* Ir₃Cu₄Al₅ (Cmm2): PET-OMat-S (machine-learned potential) average volume per atom 14.0 Å3/atom
* rock-salt LiCl (Fm-3m), +1.5% isotropic strain within the (110) plane: B3LYP+D3(BJ) theoretical min. direct gap 8.199 eV; vs experimental value: unstrained LiCl (Fm-3m): band gap 9.4 eV
* SrPbSn2O6 (P4/mmm): PBE me* 0.22 m_0
* ZnS (P6₃mc), +1.5% isotropic strain within the (0001) plane: PBEsol lattice constant a 3.843 Å, c-axis length 42.88 Å, density ρ 4.130 g cm⁻³, average distance from each atom to its closest neighbor 2.324 Å, shortest Zn nearest-neighbour distance 2.323 Å, distance from zinc to the furthest atom in its first coordination sphere 2.340 Å; vs experimental value: unstrained ZnS (wurtzite, P63mc): density 4.088 g/cm³
* CaNi3Si7 (R-3c): PBE magnetization M 0.00 Bohr magnetons per atom
* Ga₄P₂AsSb (I-4), +1.6% isotropic strain within the (110) plane: r2SCAN theoretical VBM–CBM gap 0.97 eV
* LiFe₅O₄F₈ (Cmmm): r2SCAN magnetization M 0.28 Bohr magnetons per atom
* ScGaAl2N4 (Pm), -1.6% biaxial strain in the (001) plane: PBE energy difference ΔE with respect to the unstrained lattice 5.852 meV atom⁻¹, mean biaxial stress (tension positive) -4.871 GPa
* Cd4SSe2Te (Pm), -2% biaxial strain in the (001) plane: Stillinger-Weber (force field) average volume per atom 27.7 Å3/atom
* W₂SnS₆ (P3m1): LDA (remark: doubtful: it includes the strain energy of another functional's geometry) formation enthalpy -0.65 eV atom⁻¹
* GaAlNAs (P3m1): revPBE (remark: without LO-TO splitting) top zone-centre optical mode 633 cm-1
* β-Si3N4 (P63/m), at 3 GPa: GFN1-xTB (tight binding) me* 1.26 m_0; vs experimental value: Si3N4 (amorphous): electron mass 0.5 m_e (film, approximate value)